Calculated properties

crystal & symmetry & system & method & enthalpy of formation [eV/atom] & lab value \\
\hline
Be3 Sb2 & Ia$\bar{3}$ & - & r2SCAN & 0.3 & - \\
Na2SbBr5 & C2 & - & r²SCAN+rVV10 & -1.2 & - \\
K1 O2 Ti1 & R$\bar{3}$m & - & r²SCAN+U & -2.6 & - \\
spinel CdMn$_{2}$O$_{4}$ & - & - & r²SCAN+U+rVV10 & -1.8 & - \\
Zr2CoS & P21/m & no spin & r2SCAN & -1.0 & - \\
Mn2N & P42/mnm & - & r2SCAN & -0.5 & - \\
Ag1 Au2 I3 & Cmc2$_{1}$ & - & r²SCAN+rVV10 & -0.1 & - \\
Ba1 Rb3 & R$\bar{3}$m & - & r2SCAN & 0.1 & - \\
F7 La1 Zr1 & P2$_{1}$ & - & r2SCAN & -4.2 & - \\
Gd5 O16 Rb17 & P2$_{1}$/m & - & r2SCAN & -2.0 & - \\
Na2 S1 & P$\bar{6}$2m & - & r²SCAN+rVV10 & -1.2 & Na2 S1 (Fm-3m): formation enthalpy -365 kJ/mol, or -1.26 eV/atom (298 K, thermochemical tables) \\
Al1 Mg2 Pt3 & P4/mmm & - & PBE & -0.9 & - \\
Cs1 F4 Mo1 & Pmna & - & PBE & -2.5 & - \\
Be1 Mn1 Pd2 & P4/mmm & - & r2SCAN & -0.6 & - \\
Fe1 O8 Se2 Tl1 & P321 & - & r2SCAN & -0.9 & - \\
Ga4 Ta1 & Im$\bar{3}$m & - & r2SCAN & 0.0 & - \\
Mg6Pb2Si & Immm & - & r2SCAN & -0.2 & - \\
Cu3V2O8 & P-1 & - & r2SCAN & -1.7 & - \\
Mn3B & R-3m & - & r2SCAN & 0.4 & - \\
Cl6 Fe1 Li1 Mn1 & C2 & - & r²SCAN+U & -1.4 & - \\
LaRu3Ga2 & P6/mmm & - & r2SCAN & -0.4 & - \\
RhO2H & Pnnm & - & PBE+D3 & -0.9 & - \\
Mg2 N2 Zn1 & P6$_{3}$/mmc & - & HSE06 & -0.5 & - \\
TlPaSe3 & Pnma & - & r²SCAN+rVV10 & -1.2 & - \\
Ba3 Cl1 Sc1 Se4 & I4/mcm & - & PBE & -2.0 & - \\
F11 Ho3 Li2 & P1 & - & r2SCAN & -4.1 & - \\
In1 Sn1 Th1 & I4$_{1}$/amd & - & PBE & -0.4 & - \\
Lu1 Pa1 Se4 & P2/c & - & r²SCAN+rVV10 & -1.7 & - \\
cubic Laves phase LaAl$_{2}$ & Fd$\bar{3}$m & - & r2SCAN & -0.5 & formation enthalpy -36 kcal/mol, or -0.52 eV/atom (298 K) \\
LiCeO2 & P21/c & - & r²SCAN+U & -3.1 & - \\
C2 N4 Se2 & C2/m & - & r²SCAN+D4 & 0.5 & - \\
Ba1 Ni1 Sb1 & P$\bar{6}$m2 & - & r²SCAN+rVV10 & -0.7 & - \\